DFT results

rock-salt TiC in Fm-3m by phonons alone in r2SCAN, at 300 K -> mean free path of electrons at 300 K in r2SCAN, with any correction for spin-orbit coupling 23.2 nm, phonon-limited resistivity at 300 K 11.70 μΩ cm [measured: resistivity 60 μΩ cm (face centered cubic, 293 K)]
orthorhombic Pt2MnSi in Cmcm by DFT (r2SCAN) -> bulk modulus 185 GPa
alpha-Mg2C3 by hybrid DFT (HSE06) -> net moment 0.00 μB per atom
hexagonal Rb2S2 in P-62m, (10-10) slab by r2SCAN+rVV10 -> surface energy 0.40 J/m²
trigonal Rh7Ir2 in P-3m1 by DFT (r2SCAN) -> width of the hyperbolic range of photon energy 0.00 eV, chroma C* 3, lightness L* 92, redness a* -1, yellowness b* 3, least plasma energy over polarisations 8.59 eV
monoclinic PdSe2 in C2/c, (100) slab by DFT (r2SCAN) -> work function 5.67 eV [measured: PdSe2 (puckered pentagonal layered, Pbca): work function 4.88 eV (film, 20 layers, Kelvin probe force microscopy)]
monoclinic YVO2(SeO3)2 in P2_1/c by phonons at Γ and the response to a field (r2SCAN) -> static permittivity, as AMSET was given it 7.5, polar phonon's effective energy 50 meV
orthorhombic YScO3 in Pnma by DFT (r2SCAN) -> lattice thermal conductivity along a at 300 K by the Boltzmann equation in r2SCAN 3.72 W/(m K), lattice thermal conductivity along b at 300 K by the Boltzmann equation in r2SCAN 3.33 W/(m K), lattice thermal conductivity along c at 300 K by the Boltzmann equation in r2SCAN 3.55 W/(m K), free path beyond which half of the heat is carried at 300 K by the Boltzmann equation in r2SCAN 27.0 nm, mean lattice thermal conductivity with one isotope of each element at 300 K by the Boltzmann equation in r2SCAN 3.54 W/(m K), share of the heat-carrying phonons' scattering that is by four-phonon collisions at 300 K by the Boltzmann equation in r2SCAN 16.6 % [measured: YScO3 (cubic sesquioxide, Ia-3): thermal conductivity 4.1 W/(m K) (single crystal, undoped)]
MgSb2O4 in P42/mbc by AMSET without the carriers' screening of phonons (r2SCAN's bands fitted to HSE06's, with spin-orbit coupling) -> share of polar phonons in the pure crystal's scattering of electrons at 900 K 94 %, ratio of the best axis's peak power factor with electrons at 900 K by AMSET to the worst axis's at that doping 10.9, peak power factor with electrons at 900 K by AMSET along the best axis 9.8 μW/(cm K²), conductivity with 10¹⁹ electrons per cm³ at 900 K by AMSET 3 S/cm, mobility with 10¹⁹ electrons per cm³ at 900 K by AMSET 2 cm²/(V s)
MgNiIn4 in I4/mcm, (100) surface, no spin by r2SCAN+rVV10 -> work function 4.03 eV
trigonal PrPa2O6 in P-3m1 by DFT (r2SCAN) (remark: 4f moments left out; the magnetic order is undecided) -> largest atomic moment 0.38 μB, magnetisation 0.09 T, size of the spin polarisation at Fermi level 100 %, lead of parallel spins over the best other order 0.0 meV per magnetic atom
antiperovskite Ca3SbN by a photodiode's simulation (drift-diffusion, with HSE06's gap and AMSET on r2SCAN's bands) -> photodiode bandwidth 4.86 GHz, bandwidth-efficiency product 4.86 GHz, saturation current density 355.4 A/cm², quantum efficiency at 355 nm 100 %
cubic ZnPo in F-43m by hybrid DFT (HSE06) -> theoretical least direct gap 0.54 eV, theoretical band gap with spin-orbit coupling 0.00 eV
cubic Al4SbAs3 in P-43m by ensemble Monte Carlo (on r2SCAN's valleys corrected by HSE06) -> fall of the electrons' velocity between the field of its maximum and twice that field 11 %, maximum drift velocity of electrons 1.50 10⁷ cm/s, field at which electrons reach 90% of their maximum velocity 27 kV/cm, electron mobility along the field by Monte Carlo 1400 cm²/(V s), mean energy of electrons at 100 kV/cm 0.371 eV, mean velocity of electrons over their first 50 nm at 100 kV/cm 2.00 10⁷ cm/s
double perovskite Ba2InNbO6 by DD-r2SCANH with spin-orbit coupling -> theoretical band gap 5.95 eV
monoclinic Ca2YNbO6 in P2_1/c by hybrid DFT (HSE06) -> theoretical band gap 5.10 eV
triclinic HgVO3 in P-1 by Boltzmann equation in r2SCAN+rVV10 -> share of the lattice thermal conductivity that is tunnelling between modes at 300 K by the Boltzmann equation in r2SCAN 10.27 %, ratio of the lattice thermal conductivity in r2SCAN with dispersion forces at 300 K in the best direction to that in the worst 3.25, lattice thermal conductivity in its worst direction at 300 K by the Boltzmann equation in r2SCAN 1.11 W/(m K), mean width of the phonons, as a share of their frequency, in r2SCAN with dispersion forces at 300 K 3.2 %, mean lattice thermal conductivity at 300 K by the Boltzmann equation in r2SCAN 2.10 W/(m K)
orthorhombic Cd4Se3S in Pmn2_1 by r2SCAN's bands fitted to HSE06's (with spin-orbit coupling) -> band gap of the bands used, in HSE06 with spin-orbit coupling 1.63 eV
cubic LiFe2 in Fd-3m, double counting: fixed, bands: r2scan, kelvin: 600, wavelength: 5000 by r2SCAN+DMFT at 600 K with a fixed double counting, paramagnetic, from the conductivity under 0.5 eV -> plasma energy of the conductivity under 0.5 eV by DMFT 5.05 eV
trigonal Ti3CrAl2 in P-3m1 by DFT (r2SCAN) -> volume 15.8 Å³ per atom
tetragonal NbNi8 in I4/mmm by r2SCAN+rVV10 -> largest atomic moment 0.44 μB, magnetisation 0.29 T, size of the spin polarisation at Fermi level 68 %, lead of parallel spins over the best other order 11 meV per magnetic atom
Ca2HfO4 in Pbam by Boltzmann equation in r2SCAN -> share of the lattice thermal conductivity that is tunnelling between modes at 300 K by the Boltzmann equation in r2SCAN 4.24 %, ratio of the best direction's lattice thermal conductivity to the worst's at 300 K by the Boltzmann equation in r2SCAN 2.43, lattice thermal conductivity in its worst direction at 300 K by the Boltzmann equation in r2SCAN 6.10 W/(m K), mean width of the phonons, as a share of their frequency, in r2SCAN at 300 K 1.9 %, mean lattice thermal conductivity in r2SCAN at 300 K 9.2 W/(m K)
Ba8Bi4O3 in C2, (10-1) surface by r2SCAN+rVV10 -> surface energy 0.52 J/m²
orthorhombic Co5Ga6 in Immm by r2SCAN, with independent particles -> film's extinction coefficient k at 193 nm 2.74, film's refractive index n at 193 nm 2.26, thickness for an optical density of 3 at 193 nm 38 nm
triclinic RuMo2Se4 in P-1 by G₀W₀@r2SCAN (with r2SCAN's spin-orbit coupling added) -> theoretical least direct gap by G0W0 with spin-orbit coupling 0.93 eV, theoretical excess of the least direct gap over the band gap by G0W0 with spin-orbit coupling 0.00 eV
MgZnSn2As4 in I-4, (101) surface by r2SCAN+rVV10 -> surface energy 0.77 J/m²
Y2S3 in C2/m by DFT (r2SCAN) -> shear modulus 25 GPa, Young's modulus 64 GPa
Ir2Si3 in P63/mmc, (10-10) surface by DFT (r2SCAN) -> work function 4.92 eV
Sc2TaOs3 in Cmmm, (021) surface by DFT (r2SCAN) -> work function 3.63 eV
rhombohedral MgZnTeSe in R3m by r2SCAN+rVV10 -> lattice thermal conductivity along a at 300 K by the Boltzmann equation in r2SCAN 15.03 W/(m K), lattice thermal conductivity along b at 300 K by the Boltzmann equation in r2SCAN 15.03 W/(m K), lattice thermal conductivity along c at 300 K by the Boltzmann equation in r2SCAN 11.01 W/(m K), free path beyond which half of the heat is carried at 300 K by the Boltzmann equation in r2SCAN 111.3 nm, mean lattice thermal conductivity with one isotope of each element at 300 K by the Boltzmann equation in r2SCAN 14.35 W/(m K), share of the heat-carrying phonons' scattering that is by four-phonon collisions at 300 K by the Boltzmann equation in r2SCAN 15.4 %
monoclinic SnSi2Te6 in C2/c by AMSET without the carriers' screening of phonons (r2SCAN's bands fitted to HSE06's, with spin-orbit coupling) -> share of polar phonons in the pure crystal's scattering of holes at 600 K 95 %, ratio of the best axis's peak power factor with holes at 600 K by AMSET to the worst axis's at that doping 1.5, peak power factor with holes at 600 K by AMSET along the best axis 6.4 μW/(cm K²), conductivity with 10¹⁹ holes per cm³ at 600 K by AMSET 40 S/cm, mobility with 10¹⁹ holes per cm³ at 600 K by AMSET 25 cm²/(V s)
tetragonal Zn2SnGeAs4 in I-4 by DFT (r2SCAN) -> lattice thermal conductivity along a at 300 K by the Boltzmann equation in r2SCAN 15.49 W/(m K), lattice thermal conductivity along b at 300 K by the Boltzmann equation in r2SCAN 15.49 W/(m K), lattice thermal conductivity along c at 300 K by the Boltzmann equation in r2SCAN 16.18 W/(m K), free path beyond which half of the heat is carried at 300 K by the Boltzmann equation in r2SCAN 219.7 nm, mean lattice thermal conductivity with one isotope of each element at 300 K by the Boltzmann equation in r2SCAN 16.11 W/(m K), share of the heat-carrying phonons' scattering that is by four-phonon collisions at 300 K by the Boltzmann equation in r2SCAN 8.6 %